Task: estimate the r²SCAN result for Cs₂YCuBr₆ (Cm, no. 8).
Answer: magnetic moment 0.00 μB/atom

Q: What does r2SCAN+rVV10 give for Sr₂NiCu₃Ga₂ (R3m, no. 160)?
A: The formation enthalpy is -0.28 eV/atom.

Q: What does r2SCAN+rVV10 give for ScCu₂ (I4/mmm, no. 139)?
A: The density ρ is 6.50 g cm⁻³, the E_hull (compound itself excluded from the hull) is -5 meV atom⁻¹, the crystal binding energy relative to isolated atoms is 4.40 eV/atom and the DOS at the Fermi level is 0.36 per eV per atom.

Experiment gives Tl3SbS3 (R3m) an electron mass of 0.12 m_e (10 K, from exciton line shapes in wavelength-modulated reflection).
Q: What does r2SCAN+rVV10 give for Tl₃SbS₃ (R3m, no. 160)?
A: The electron effective mass m* is 0.70 m₀.

Q: What does r²SCAN give for Ti₂InH₂ (I4/mmm, no. 139)?
A: The V/N is 11.8 Å³/atom.

Q: What does HSE06 give for TlHCO₂ (Cmcm, no. 63)?
A: The computed Eg (direct) is 4.36 eV.

Task: estimate the isotropic Eliashberg theory in r2SCAN result for D019 YAl₃ (P6₃/mmc, no. 194).
Answer: isotropic Eliashberg Tc (r2SCAN) 0.0 K

Q: What does r2SCAN, of the electrons alone give for Tl₂HgBr₄ (P2₁, no. 4)?
A: The birefringence is 0.100 and the index of refraction (n) is 2.126.